1. GeO6Si2 (space group C222, orthorhombic), -0.75% uniaxial strain along [001]: PBEsol volume per atom 14.6 Å³ per atom
2. AlRhTi (space group P3m1, trigonal): MACE-MPA-0 (machine-learned potential) volume per atom 15.1 Å³ per atom
3. CaF2-type CoSi2, +1.2% biaxial strain in the (001) plane: PBE volume per atom 12.9 Å³ per atom [measured: unstrained CoSi2 (Fm-3m): volume = 12.87 Å³/atom (diffraction)]
4. AlN3Y2 (space group P-3m1, trigonal): PBE volume per atom 12.6 Å³ per atom
5. In2GaP2Sb (space group I4mm): PET-OMat-S (machine-learned potential) volume per atom 22.8 Å³ per atom
6. MnTe (space group P63/mmc, hexagonal), at 3 GPa: r²SCAN volume per atom 23.3 Å³ per atom [measured: MnTe (P63/mmc) at ambient pressure: volume = 25.08 Å³/atom (diffraction)]
7. Co6Pd (space group P-3m1, trigonal), +1.5% biaxial strain in the (0001) plane: PBEsol volume per atom 11.3 Å³ per atom
8. Si4Ti3V (space group Pmmm, orthorhombic), -1.2% uniaxial strain along [100]: PET-OMat-S (machine-learned potential) volume per atom 14.2 Å³ per atom
9. AlAs6Ga5 (space group Cm, monoclinic), +0.75% biaxial strain in the (001) plane: MACE-MPA-0+D3(BJ) (machine-learned potential) volume per atom 23.1 Å³ per atom
10. Al4B4P5As3 (space group P3m1): PBE volume per atom 17.0 Å³ per atom
11. B1 HLi, -3% uniaxial strain along [110]: PBE+D3(BJ) volume per atom 7.1 Å³ per atom [measured: unstrained HLi (Fm-3m): volume = 8.45 Å³/atom (diffraction)]
12. Li3SrInTe4 (space group P-43m): r²SCAN volume per atom 33.9 Å³ per atom
13. ordered CuIn0.5Al0.5Te2 (space group I-4, tetragonal), +2.4% uniaxial strain along [110]: optB88-vdW volume per atom 29.8 Å³ per atom
14. ordered ZrTa0.5Nb0.5Si2 (space group P2/m, monoclinic), +2% biaxial strain in the (100) plane: r²SCAN volume per atom 18.4 Å³ per atom
15. ordered Mg0.75Cd0.25 (space group Pm-3m, cubic), +0.8% uniaxial strain along [001]: PBEsol volume per atom 21.4 Å³ per atom
16. ordered CdS0.5Se0.5 (space group P63mc, hexagonal): SevenNet-l3i5 (machine-learned potential) volume per atom 28.1 Å³ per atom
17. MnTe2Zn (space group R-3m, rhombohedral), +2.4% uniaxial strain along [0001]: PBEsol volume per atom 22.2 Å³ per atom
18. S2Ti (space group P-3m1, trigonal), -2.4% biaxial strain in the (0001) plane: r2SCAN+rVV10 volume per atom 18.5 Å³ per atom [measured: unstrained S2Ti (P-3m1): volume = 18.96 Å³/atom (diffraction)]
19. B2FePd (space group I-4m2, tetragonal): PET-OMat-S (machine-learned potential) volume per atom 9.3 Å³ per atom
20. alpha-LiNOSi: r2SCAN+D3(BJ)-ATM volume per atom 9.7 Å³ per atom
21. ordered HgTe0.75Se0.25 (space group P-43m, cubic): PET-OMat-S+D3(BJ) (machine-learned potential) volume per atom 33.8 Å³ per atom
22. CSi (space group R-3m, rhombohedral), -0.8% uniaxial strain along [11-20]: SevenNet-l3i5 (machine-learned potential) volume per atom 11.3 Å³ per atom [measured: unstrained CSi (R3m): volume = 10.33 Å³/atom (diffraction)]
23. Os2Si3 (space group Pbcn, orthorhombic), -1.5% biaxial strain in the (001) plane: PBEsol volume per atom 13.7 Å³ per atom [measured: unstrained Os2Si3 (Pbcn): volume = 13.74 Å³/atom (diffraction)]
24. K2WCl6 (space group Fm-3m): SevenNet-0 (machine-learned potential) volume per atom 28.3 Å³ per atom
25. PdPt4 (space group R-3m, rhombohedral), +0.8% biaxial strain in the (0001) plane: PBE volume per atom 15.6 Å³ per atom
26. Al4CuTi (space group Amm2, orthorhombic): EAM (force field) volume per atom 16.1 Å³ per atom
27. GdIr2PrSi2 (space group P21/c, monoclinic): PBE+U volume per atom 20.1 Å³ per atom
28. ordered CdS0.25Se0.25Te0.5 (space group P3m1, trigonal): PBE volume per atom 32.2 Å³ per atom
29. CoFe5Ni4 (space group C2/m, monoclinic): PBE volume per atom 11.3 Å³ per atom
30. S4SbTa (space group Cm, monoclinic), at 1.5 GPa: PBE+D3(BJ) volume per atom 20.5 Å³ per atom
31. wurtzite AlP (space group P63mc, hexagonal), +3% uniaxial strain along [1-100]: r2SCAN+D3(BJ)-ATM volume per atom 20.7 Å³ per atom
32. B3Al2Sb5 (space group I-4m2), -1% biaxial strain in the (001) plane: CHGNet 0.3.0 (machine-learned potential) (remark: doubtful: it relaxed to a cell whose proportions differ from the given one's by over 8%) volume per atom 22.0 Å³ per atom